DFT results

formula; space group; system; method; result; experiment
TiTa₃Co₈; P4̄m2; -2% biaxial strain in the (001) plane; PBEsol; "DOS within ~0.4 eV of EF 1.368 states/eV per atom; DOS spin polarization near EF -8.97 %; largest local magnetic moment (spin contribution) 0.280 μ_B; half-trace of the in-plane stress tensor (compression negative) -9.184 GPa"; -
GeFe2O4; Fd-3m; at 3 GPa; revPBE; "DOS within ~0.4 eV of EF 0.476 states/eV per atom; DOS spin polarization near EF -99.13 %; largest local magnetic moment (spin contribution) 3.583 μ_B"; GeFe2O4 (Fd-3m): ordered moment 3 μB (for Fe, give or take 0.1, in a non-coplanar order with six propagation vectors, by neutron diffraction, on a single crystal)
Sn4GeSi7; Cm; -; LDA; DOS within ~0.4 eV of EF 0.118 states/eV per atom; -
TaNbW₂S₈; Pmm2; +1.5% biaxial strain in the (010) plane; PBE+D3(BJ); "DOS within ~0.4 eV of EF 0.407 states/eV per atom; strain energy Es 6.388 meV atom⁻¹; half-trace of the in-plane stress tensor (compression negative) 3.909 GPa"; -